DFT results

At the HSE level, a S substitutional on N (SN) (site 2 of 5) in CsSrN₉ (C2/c, No. 15) (1 out of 36) shows a calculated largest Eg near the Fermi energy of 2.652 eV, a calculated energy gap between occupied and unoccupied states of 2.652 eV, a cell spin magnetic moment of 1 μ_B and a largest atomic spin magnetic moment of 0.221 μ_B.
According to HSE, Na substituting for Si in Zn2SiO4 (I-42d) (1 in 6) has a calculated largest Eg near the Fermi energy of 2.108 eV, a calculated energy gap between occupied and unoccupied states of 0.000 eV, a cell spin magnetic moment of 3 μ_B and a largest atomic spin magnetic moment of 0.621 μ_B. Experimentally, undoped Zn2SiO4 (willemite, R-3) has a band gap of 5.4 eV.
According to HSE, the (010) surface of ScNbO4 (C2/c) (15.7 Å film) (remark: doubtful: the cells may differ in a second way, such as a distortion that only some of them made, so their differences needn't come from the stated change) has a calculated bandgap of 4.98 eV. As measured, bulk ScNbO4 (monoclinic wolframite-type, P2/c) has a band gap of 4.8 eV (powder, UV-vis diffuse reflectance).
According to GGA-PBEsol, the (100) surface of BiF3 (Pnma) (13.0 Å film) has an EA of 3.08 eV.
At the r²SCAN level, SrPb₂Sn₃Se₉ (C2, No. 5) (remark: doubtful: it includes the strain energy of another functional's geometry) shows an E_mix (ref. PbSnSe₃ and SrSnSe₃, both Amm2) of -1.560 meV atom⁻¹.
According to HSE, Ta₅Mo₂ (1 0 0) (I4/mmm, No. 139) (d_slab = 8.1 Å) has a calculated bandgap of 0.00 eV.
According to r²SCAN, InAlPSb (P3m1) has a lattice parameter a of 4.263 Å and a c of 6.990 Å.
At the GGA-PBEsol level, HfTaSi (I4/mmm, No. 139) shows a N(E) within ~0.2 eV of EF of 0.432 states/eV per atom, a modulus of rigidity (Hill average) of 66.78 GPa, an E_VRH of 177.6 GPa, an elastic stiffness constant C11 of 215.4 GPa, an elastic stiffness constant C12 of 195.0 GPa and an elastic stiffness constant C13 of 95.70 GPa.
At the r2SCAN+rVV10+SOC level, neutral Sc on the Cu site (ScCu) in Sc₂ZrNiCu₂Al₃ (Amm2, No. 38) (36-site supercell) shows a N(E) within ~0.4 eV of EF of 0.647 states/eV per atom.
According to r2SCAN+rVV10, a neutral B vacancy (site 3 of 3) in HfFeB4 (Cmmm) (24-atom cell) has a N(E) within ~0.4 eV of EF of 0.327 states/eV per atom.
At the r²SCAN level, neutral Ir on the Ti site (IrTi) in Ti₂Ir (I4/mmm, No. 139) (27-site supercell) shows a mean outward relaxation of the nearest neighbours around the defect of 0.014 Å and a maximum host-atom displacement of 0.044 Å.
According to r²SCAN, a Fe substitutional on Li (FeLi) in ferroelectric lithium metatantalate (1 out of 8) has a lattice parameter a of 5.148 Å, a c of 13.83 Å and a ΔV/V (per-atom volumes) of 0.674 %.